Simulation summary

r2SCAN0 run on O2Ti-II, -1.5% uniaxial strain along [001] finished: theoretical smallest valence-to-conduction band gap at the same k-point = 5.386 eV [expt.: unstrained O2Ti (anatase, I41/amd): smallest direct gap = 3.98 eV (experiment quoted from earlier work)]
TPSS run on PdCuSn8 (C222), on the lattice of PdAuSn8 finished: DOS near E_F (about ±0.2 eV) = 0.400 states/eV per atom
DFT (r2SCAN) run on Al2RhRu (Fm-3m) finished: V/N = 13 Å³/atom
GLLB-SC run on CdTe2Zn (P3m1), +2% biaxial strain in the (0001) plane finished: directional harmonic mean hole mass ⟨1/m_h*⟩⁻¹ = 0.231 m₀
DFT-PBEsol run on Ca2AlNbO6 (P4/mmm) (remark: doubtful) finished: conduction-band effective mass = 0.39 m₀
MACE-MPA-0 (machine-learned potential) run on C4Hf4OZr (R3m) finished: V/N = 13 Å³/atom
DFT (LDA) run on Bi (I4_1/amd) finished: DOS near E_F (about ±0.2 eV) = 0.527 states/eV per atom, mean Fermi velocity ⟨v_F⟩ = 14.74 10⁵ m/s
MACE-MPA-0 (machine-learned potential) run on Br6CuRb2Sb (P-3m1) finished: V/N = 35 Å³/atom
SevenNet-l3i5 (machine-learned potential) run on Nb2V2GeSi (P4mm) finished: single-crystal elastic constant C11 = 211.9 GPa, single-crystal elastic constant C12 = 214.2 GPa, single-crystal elastic constant C13 = 149.3 GPa, single-crystal elastic constant C33 = 388.9 GPa, single-crystal elastic constant C44 = 72.70 GPa
DFT-PBEsol run on GdPd (Cmcm), -1.5% uniaxial strain along [010] finished: net magnetization = 3.6 μB per atom
MACE-MPA-0 (machine-learned potential) run on Pb4Ta2O9 (P-3m1) finished: V/N = 16 Å³/atom
DFT-PBE run on HfNbN2 (P-6m2) finished: calculated density = 11.12 g/cm^3, average nearest-neighbor distance = 2.231 Å, unit-cell parameter a = 3.049 Å, c lattice constant = 5.552 Å, average of the 6 shortest interatomic distances from the Nb site = 2.219 Å
GW (G0W0 from PBE) run on A-type O3Y2 (P-3m1) finished: theoretical smallest valence-to-conduction band gap at the same k-point = 5.705 eV [expt.: O3Y2 (Ia-3): band gap = 5.7 eV]
DFT-PBE run on Co (Fm-3m) finished: V/N = 11 Å³/atom [expt.: volume = 11.17 Å³/atom (diffraction)]
DFT-PBEsol run on Ni4AgCuSn2 (R-3m), +1.5% uniaxial strain along [0001] finished: unit-cell parameter a = 4.214 Å, c lattice constant = 21.16 Å, calculated density = 9.851 g/cm^3, average nearest-neighbor distance = 2.552 Å, shortest bond length from Sn to its first coordination sphere = 2.550 Å, distance from Sn to its farthest first-shell neighbor = 3.011 Å
PBE+D2 run on Si3Sn (R3m), on the lattice of GeSi3 finished: theoretical band-gap energy = 0.0 eV
DFT (LDA) run on ZrCrN2 (R-3m) finished: net magnetization = 0.5 μB per atom
MEAM (force field) run on Co7Cu (C2/m), +1% uniaxial strain along [001], other dimensions held finished: E_strained − E_unstrained = 0.968 meV atom⁻¹, uniaxial normal stress (compression negative) = 2.675 GPa
PET-OMat-S (machine-learned potential) run on In2N3Y (C2/c) finished: ΔH_f = -0.4 eV/atom
SCAN run on cubic NSc, +1.2% uniaxial strain along [110] finished: E_strained − E_unstrained = 1.083 meV atom⁻¹, uniaxial normal stress (compression negative) = 4.091 GPa
DFT (LDA) run on AlInO3 (R3c) finished: conduction-band effective mass = 0.31 m₀
DFT-PBEsol run on AlAsInP (P3m1), +0.5% biaxial strain in the (0001) plane finished: ε_⊥ (normal to the (0001) plane) = -0.258 %
DFT-PBE run on LiMnO4P (I-4) finished: V/N = 13 Å³/atom [expt.: LiMnO4P (Pnma): volume = 10.81 Å³/atom (diffraction)]
DFT-PBE run on LaAgTi2O6 (P4/mmm), +3.6% biaxial strain in the (001) plane (remark: doubtful) finished: conduction-band effective mass = 0.71 m₀
DFT (LDA) run on wurtzite CdS (P63mc) (remark: without LO-TO splitting) finished: highest-frequency Γ mode without LO–TO splitting = 307 cm⁻¹ [expt.: CdS (F-43m): highest zone-centre phonon = 246 cm⁻¹ (film, 4.1 nm, 100 K, in situ resonant Raman)]
DFT (LDA) run on PtS2 (P-3m1), -0.8% uniaxial strain along [1-100] finished: E_strained − E_unstrained = 0.621 meV atom⁻¹, uniaxial normal stress (compression negative) = -1.501 GPa
SevenNet-l3i5 (machine-learned potential) run on CNTi2 (P4/mmm) finished: single-crystal elastic constant C44 = 152.5 GPa
DFT-PBE run on Ge2SbTe5Y (P3m1), P3m1 order with 10% unlike pairs finished: DOS near E_F (about ±0.4 eV) = 0.504 states/eV per atom
rSCAN run on AlAs4B3 (P-43m), -4.5% biaxial strain in the (001) plane finished: theoretical smallest valence-to-conduction band gap at the same k-point = 0.639 eV
PET-MAD-S 1.6 (machine-learned potential) run on MgZnSe2 (P3m1), +1.6% biaxial strain in the (0001) plane (remark: without LO-TO splitting) finished: highest-frequency Γ mode without LO–TO splitting = 286 cm⁻¹
rVV10 run on AlGa (P4/mmm), at 6 GPa finished: V/N = 16 Å³/atom
DFT-PBE run on ilmenite NiO3Ti, -2.4% uniaxial strain along [1-100] finished: V/N = 10 Å³/atom [expt.: unstrained NiO3Ti (R-3): volume = 10.11 Å³/atom (diffraction)]